DFT results

Compound, Space group, System, Theory, Remark, Result, experiment
Ti3O2 (10-11), "R-3c, No. 167", film 8.4 angstroms in thickness, DFT (PBEsol), -, avg. NN distance r_NN 1.998 Å; film thickness t from the outermost nuclear positions 7.308 Å; smallest interatomic separation 1.907 Å, -
In3AlGa2P3As3, "P31m, No. 157", "neutral P-on-As antisite (next to 1 Al and 3 In), 36-atom supercell, elemental reference states", PET-OMat-S+D3(BJ) (machine-learned potential), -, defect formation enthalpy ΔH_f -0.26 eV, -
In2GaP3, "Imm2, No. 44", -, HSE06@PBE, -, calculated band gap E_g 1.82 eV, -
wurtzite boron nitride, -, with -0.75% equibiaxial strain applied parallel to (0001), DFT (PBEsol), -, unit cell dimension a 2.523 Å; unit-cell parameter c 4.209 Å, "unstrained BN (w-BN, P63mc): a = 2.55, c = 4.213 Å (298 K, X-ray structural analysis)"
BaSrTiSnO6, "Pmm2, No. 25", "neutral H interstitial defect, 30-atom simulation cell", DFT (r2SCAN), -, net spin magnetization integrated over the cell 1 μB; largest atomic spin magnetic moment 0.336 μB, -
γ-gallium selenide, "R3m, No. 160", "ultrathin sheet, 3-layer", PET-OMat-S+D3(BJ) (machine-learned potential), -, cleavage energy 0.29 J/m2, -
LaYAl2O6, R32, "neutral O vacancy (6-fold site), 40-atom cell", DFT (PBEsol), -, mean outward NN displacement Δr around the defect -0.007 Å; largest displacement of a host atom 0.251 Å, -
monoclinic tungsten trioxide, "P2_1/c, No. 14", "neutral O vacancy defect (site 2 of 6), supercell of 32 atoms, under tungsten-rich conditions", DFT (PBEsol), "doubtful: the cells may differ in a second way, such as a distortion that only some of them made, so their differences needn't come from the stated change", defect formation enthalpy ΔH_f 1.43 eV, -
MgSn2Br6, P-31m, "(10-10) surface, 12.2 Å film", vdW-DF-C09, doubtful: it includes the strain energy of another functional's geometry, surface energy 0.33 J/m2, -
CoAgSi4, "R-3m, No. 166", "neutral Co-on-Si antisite (10-fold site), 24-atom simulation cell", DFT (PBEsol), -, mean outward NN displacement Δr around the defect -0.081 Å; largest displacement of a host atom 0.275 Å, -
Ga2Al2PN3 (110), "Fmm2, No. 42", film 11.9 angstroms in thickness, DFT (PBEsol), -, EA 3.64 eV, -
aluminum niobate (AlNbO4), "Pbcn, No. 60", "(010) face, film 16.9 angstroms in thickness", HSE06@PBE, -, calculated band gap E_g 4.66 eV, -
tantalum pentoxide (Ta2O5), "Pmmn, No. 59", "(010) face, film 13.0 angstroms in thickness", DFT (PBEsol), -, surface energy 0.77 J/m2, -
PbCdTe2, R-3m, "neutral Pb vacancy, 28-atom cell, from the pure elements", DFT (PBEsol), -, defect formation enthalpy ΔH_f 1.42 eV, -
AlIn3Sb2Bi2, "Fmm2, No. 42", -, vdW-DF2, -, calculated band gap E_g 0.00 eV, -
2H-GaCuO2, P63/mmc, "(10-10) surface, 5.2 Å film", HSE06+D3(BJ), -, valence band maximum below the vacuum level 5.84 eV, -
Co4Pd, "Immm, No. 71", -, MACE-MPA-0 (machine-learned potential), -, lowest q = 0 optical phonon frequency ν_opt (minus sign if imaginary) 110.8 cm-1, -
KNaBiNbO6, "F-43m, No. 216", -, DFT (r2SCAN), -, volume per atom 13.3 Å3/atom, -
tetragonal potassium bifluoride, -, -, DFT (r2SCAN), -, unit cell dimension a 5.607 Å; unit-cell parameter c 6.705 Å; theoretical density 2.461 g/cc; avg. NN distance r_NN 1.538 Å; smallest interatomic separation 1.141 Å, "a = 5.668, c = 6.801 Å (X-ray diffraction), density = 2.37 g/cm³ (α, relative density)"
arsenic triselenide (As2Se3), -, "Sb replacing Se (site 3 of 3) in a sheet, substitution level 1/18", DFT (PBE), doubtful, work function Φ 5.01 eV, -
InGa2Se2S, "Cm, No. 8", "ultrathin sheet, 1 monolayer", PBE+D3(BJ), -, EA 4.00 eV, -
Hf2GeSiO8, "I-4, No. 82", "neutral O vacancy defect (next to 1 Ge), 24-atom simulation cell", HSE06@PBE, -, calculated maximum gap around the Fermi energy 4.509 eV; calculated energy gap between occupied and unoccupied states 4.509 eV, -
zinc blende gallium phosphide, "F-43m, No. 216", -, HSE06@PBE, -, calculated band gap E_g 2.27 eV, "band gap = 2.25 eV (zincblende, indirect)"
4H-silicon carbide, "P6_3mc, No. 186", -, PBE0@PBE, -, calculated band gap E_g 3.80 eV, "band gap = 3.26 eV (4H, below 5 K)"